With GW (G0W0@r²SCAN), we obtain for ScAl3C3 in Pnma (start: r²SCAN) a calculated band gap of 1.06 eV.
With r²SCAN+U, we obtain for triclinic palladium ruthenium oxide PdRu2O4 in P-1 a formation energy of -0.67 eV per atom.
Calculations on Ti2CrCoAs2 in P21/m (double counting: fixed, bands: pbesol, kelvin: 600) with PBEsol+DMFT at 600 K with a fixed double counting, paramagnetic yield a paramagnet's gap by DMFT of 0.0 eV, a mass enhancement by DMFT of 1.71, an electronic heat capacity coefficient γ by DMFT, per formula unit of 18.7 mJ/(mol K²), a paramagnet's largest lasting local moment along one axis by DMFT of 1.00 μB and a largest instantaneous local moment along one axis by DMFT of 2.26 μB.
Calculations on Sr2Cu3Co2N3 in Pc with r2SCAN meta-GGA yield a largest atomic moment of 1.68 μB, a magnetisation of 0.01 T, a size of the spin polarisation at Fermi level of 19 % and a lead of parallel spins over the best other order of -105 meV per magnetic atom.
Calculations on Ir3O4F2 in Cmmm with the learned potential PET-MAD, at its own relaxed structure and not DFT's yield a volume in a learned potential, at its own relaxed structure of 12.85 Å³ per atom, a formation energy in a learned potential, at its own relaxed structures of -0.987 eV per atom and an energy above rivals in a learned potential, at its own relaxed structures of 108 meV per atom.
With r2SCAN meta-GGA, we obtain for tetragonal EuNb2V2 intermetallic in I4/mmm a formation energy of 0.32 eV per atom.
Calculations on tetragonal TaAu2 intermetallic in I4/mmm with r2SCAN meta-GGA yield a density of 18.13 g/cm³, an energy above competing phases of 6 meV/atom, a cohesive energy of 5.03 eV/atom and a states at Fermi level of 0.41 per eV per atom.
In the lab, HfO2 (Pbca) shows a volume of 11.04 Å³/atom (diffraction). With r²SCAN, at 300 K with vibrations, we obtain for OI-hafnium oxide a volume at 300 K with vibrations by r2SCAN of 11.14 Å³ per atom.
Calculations on monoclinic MgTiNb2 intermetallic in Pm with r2SCAN meta-GGA yield a net magnetic moment of 0.00 μB per atom.
Calculations on hexagonal Ti3B5C in P-62m with r2SCAN meta-GGA yield a volume of 8.3 Å³ per atom.
Calculations on Sr5Ni2Pd11 in R-3m with r2SCAN meta-GGA yield a shear modulus of 38 GPa and a Young's modulus of 101 GPa.
With r2SCAN meta-GGA, we obtain for Al3C2 in P-3m1 a density of 2.87 g/cm³, an energy above competing phases of 67 meV/atom and a cohesive energy of 5.34 eV/atom.
When P4O10 (phase not stated) is measured, the density is 2300 kg/m³ (298 K) and the cohesive energy is 1612.8 kcal/mol (crystalline, atomization enthalpy at 298 K, thermochemical enthalpies). Calculations on monoclinic phosphorus pentoxide in C2/c with r2SCAN meta-GGA yield a density of 2.68 g/cm³, an energy above competing phases of 41 meV/atom and a cohesive energy of 5.05 eV/atom.
With r²SCAN+U+rVV10, we obtain for monoclinic Fe3O4(OH)·2H2O in Cc a largest atomic moment of 3.91 μB, a magnetisation of 0.00 T and a lead of parallel spins over the best other order of -200 meV per magnetic atom.
Calculations on InB in P-3m1 with r2SCAN meta-GGA yield a formation energy of 0.08 eV per atom.
Calculations on the (010) surface of FeBeSi in Fdd2 (no spin) with r2SCAN meta-GGA yield a surface energy of 2.36 J/m².
Calculations on Ca2SnPF3 in P1 with r2SCAN meta-GGA yield a volume of 21.9 Å³ per atom.
Calculations on Na2CdZnBr4 in I-42m with r2SCAN meta-GGA yield a volume of 35.0 Å³ per atom.
With r²SCAN+rVV10, we obtain for triclinic HfTiSbTe6 in P-1 (no spin) a volume of 30.5 Å³ per atom.
Calculations on orthorhombic mercury tin selenide HgSnSe in Cmme with G0W0@HSE06 with spin-orbit coupling yield an inversion energy by G0W0 (negative if inverted) of -0.80 eV, a margin of the class by G0W0 of 0.50 eV and a lasting inversion energy by G0W0 of -0.50 eV.
With r2SCAN meta-GGA, we obtain for hexagonal Th2Mn3Ni7 intermetallic in P-62m a formation energy of -0.30 eV per atom.
With r2SCAN meta-GGA, we obtain for Sr2CoSe4 in P21/c (remark: the magnetic order is undecided) a net magnetic moment of 0.29 μB per atom.
With r2SCAN meta-GGA, we obtain for hexagonal molybdenum nickel phosphide MoNi4P in P-62m a formation energy of -0.20 eV per atom.
With r2SCAN meta-GGA, we obtain for monoclinic niobium oxyphosphate(010) surface in Cc a surface energy of 1.29 J/m².